With PET-OMat-S (machine-learned potential), we obtain for Fe2Co7Pt (P3m1) a Voigt–Reuss–Hill shear modulus of 53.13 GPa, a Hill-averaged Young's modulus of 143.5 GPa, a C$_{11}$ of 266.4 GPa, a C$_{12}$ of 151.5 GPa, a C$_{13}$ of 82.91 GPa and a C$_{33}$ of 274.2 GPa. With MACE-MPA-0 (machine-learned potential), we obtain for vanadium indium oxide (V$_{3}$InO$_{6}$) (R3, rhombohedral) (remark: doubtful) a Voigt–Reuss–Hill shear modulus of 11.90 GPa, a Hill-averaged Young's modulus of 32.84 GPa, a C$_{11}$ of 108.1 GPa, a C$_{12}$ of 74.50 GPa, a C$_{13}$ of 22.78 GPa and a C$_{33}$ of 39.38 GPa. Calculations on the Fe-Pt-Ni compound Fe$_{2}$PtNi (Pmmm, orthorhombic) with PET-OMat-S (machine-learned potential) yield a Voigt–Reuss–Hill shear modulus of 84.34 GPa, a Hill-averaged Young's modulus of 218.4 GPa, a VRH Poisson's ratio of 0.295, a longitudinal wave velocity of the polycrystalline aggregate of 4.918 km/s, a v$_{t}$ (polycrystal) of 2.653 km/s and a Θ$_{D}$ (elastic) of 378.3 K. Calculations on ZrSiSe (P4/nmm) with DFT-PBEsol yield a Voigt–Reuss–Hill shear modulus of 82.03 GPa, a Hill-averaged Young's modulus of 200.1 GPa, a C$_{11}$ of 237.3 GPa, a C$_{12}$ of 72.37 GPa, a C$_{13}$ of 80.98 GPa and a C$_{33}$ of 149.0 GPa. Calculations on the Rh-Co-Pt-Al compound Rh$_{2}$CoPtAl$_{4}$ (P4/mmm, tetragonal) with MACE-MPA-0 (machine-learned potential) yield a Voigt–Reuss–Hill shear modulus of 73.17 GPa, a Hill-averaged Young's modulus of 195.6 GPa, a C$_{11}$ of 297.0 GPa, a C$_{12}$ of 130.6 GPa, a C$_{13}$ of 177.3 GPa and a C$_{33}$ of 229.9 GPa. With PET-OMat-S (machine-learned potential), we obtain for the Pt-Ni-Cu compound PtNi$_{2}$Cu$_{4}$ (R3m, rhombohedral) a Voigt–Reuss–Hill shear modulus of 70.37 GPa, a Hill-averaged Young's modulus of 186.1 GPa, a C$_{11}$ of 304.0 GPa, a C$_{12}$ of 121.4 GPa, a C$_{13}$ of 108.8 GPa and a C$_{33}$ of 287.1 GPa. Calculations on scandium titanium carbide (ScTi$_{3}$C$_{4}$) (Cmmm, orthorhombic) with MACE-MPA-0 (machine-learned potential) yield a Voigt–Reuss–Hill shear modulus of 159.3 GPa and a Hill-averaged Young's modulus of 384.7 GPa. With PET-OMat-S (machine-learned potential), we obtain for indium scandium nitride (In$_{2}$Sc$_{5}$N$_{7}$) (I-4m2, tetragonal) a Voigt–Reuss–Hill shear modulus of 45.58 GPa, a Hill-averaged Young's modulus of 122.5 GPa, a C$_{11}$ of 209.6 GPa, a C$_{12}$ of 73.86 GPa, a C$_{13}$ of 112.9 GPa and a C$_{33}$ of 160.6 GPa. With PET-MAD-S 1.6+D3(BJ) (machine-learned potential), we obtain for yttrium indium aluminum nitride (YInAlN$_{3}$) (P3m1, trigonal) a Voigt–Reuss–Hill shear modulus of 105.3 GPa, a Hill-averaged Young's modulus of 268.9 GPa, a C$_{11}$ of 352.6 GPa, a C$_{12}$ of 153.7 GPa, a C$_{13}$ of 96.98 GPa and a C$_{33}$ of 408.6 GPa. Calculations on SnPtS2Se2 (P2/m) with PBE+D3(BJ) yield a Voigt–Reuss–Hill shear modulus of 27.57 GPa and a Hill-averaged Young's modulus of 68.23 GPa. Calculations on InScNAs (P3m1, trigonal) with PET-OMAD-S (machine-learned potential) yield a Voigt–Reuss–Hill shear modulus of 16.14 GPa, a Hill-averaged Young's modulus of 45.49 GPa, a C$_{11}$ of 120.7 GPa, a C$_{12}$ of 68.58 GPa, a C$_{13}$ of 60.15 GPa and a C$_{33}$ of 130.2 GPa. Calculations on Au3Fe (C2/m) with EAM (force field) yield a Voigt–Reuss–Hill shear modulus of 42.71 GPa, a Hill-averaged Young's modulus of 118.5 GPa, a VRH Poisson's ratio of 0.388, a longitudinal wave velocity of the polycrystalline aggregate of 3.664 km/s, a v$_{t}$ (polycrystal) of 1.570 km/s and a Θ$_{D}$ (elastic) of 211.9 K. Calculations on the W-Mo-Ir-Pt compound WMoIrPt (Pmm2, orthorhombic) with MACE-MPA-0 (machine-learned potential) yield a Voigt–Reuss–Hill shear modulus of 152.1 GPa, a Hill-averaged Young's modulus of 394.7 GPa, a VRH Poisson's ratio of 0.298, a longitudinal wave velocity of the polycrystalline aggregate of 5.368 km/s, a v$_{t}$ (polycrystal) of 2.880 km/s and a Θ$_{D}$ (elastic) of 387.3 K. Calculations on ferroelectric orthorhombic HfO$_{2}$ with DFT-r2SCAN yield a Voigt–Reuss–Hill shear modulus of 118.9 GPa, a Hill-averaged Young's modulus of 302.8 GPa, a VRH Poisson's ratio of 0.274, a longitudinal wave velocity of the polycrystalline aggregate of 6.037 km/s and a v$_{t}$ (polycrystal) of 3.369 km/s. In the lab, HfO2 (P21/c) shows a shear modulus of 109.2 GPa (powder, sonic resonance at room temperature). In the lab, HfO2 (monoclinic, P21/c) shows a Young's modulus of 246 GPa (ceramic, 298 K). In the lab, HfO2 (phase not stated) shows a Poisson's ratio of 0.25 (bulk value). With PET-OMAD-S (machine-learned potential), we obtain for ordered Cd$_{0.2}$Zn$_{0.8}$S (R3m, rhombohedral) a Voigt–Reuss–Hill shear modulus of 29.08 GPa, a Hill-averaged Young's modulus of 76.79 GPa, a C$_{11}$ of 110.1 GPa, a C$_{12}$ of 53.63 GPa, a C$_{13}$ of 44.22 GPa and a C$_{33}$ of 137.7 GPa. Calculations on RhCo3 (Cmmm) with MACE-MPA-0 (machine-learned potential) yield a Voigt–Reuss–Hill shear modulus of 105.0 GPa and a Hill-averaged Young's modulus of 269.7 GPa.